ScBN2 (C2/m) by DFT (LDA) -> volume 8.8 Å3/atom
AlBNP (P-6m2), +2% biaxial strain in the (0001) plane by PBE+D3(BJ) -> volume 14.6 Å3/atom
RuPd<sub>3</sub>Si<sub>8</sub> (C2/m, #12), at 4.5 GPa by DFT-PBEsol -> volume 15.1 Å3/atom
InGaN<sub>2</sub> (P-6m2, #187) by DFT-PBE -> volume 13.6 Å3/atom
MnO<sub>2</sub> (Pnnm, #58), +3% uniaxial strain along [001] by DFT-PBEsol -> volume 9.1 Å3/atom; vs experiment: unstrained MnO2 (P42/mnm): volume = 9.25 Å³/atom (diffraction)
Mg<sub>3</sub>ZnO<sub>4</sub> (Pm-3m, #221) by rigid-ion Morse (force field) -> volume 9.4 Å3/atom
Ga3Al2Sb3Bi2 (R3m), +2% biaxial strain in the (0001) plane by PET-OMat-S (machine-learned potential) -> volume 32.5 Å3/atom
L10 NiFe, +0.5% biaxial strain in the (001) plane by DFT-PBE -> volume 11.4 Å3/atom; vs experiment: unstrained NiFe (P4/mmm): volume = 11.49 Å³/atom (diffraction)
SiO2 (Pnma) by DFT-PBEsol -> volume 12.4 Å3/atom; vs experiment: SiO2 (P3221): volume = 12.56 Å³/atom (298 K, diffraction)
Ni<sub>12</sub>LiAl<sub>3</sub> (P4/mmm, #123) by DFT-PBE -> volume 11.2 Å3/atom
tetragonal BiOCl (P4/nmm) by DFT (LDA) -> volume 17.7 Å3/atom; vs experiment: volume = 18.59 Å³/atom (diffraction)
PdSeS (P21/c), +2% uniaxial strain along [001] by rev-vdW-DF2 -> volume 19.9 Å3/atom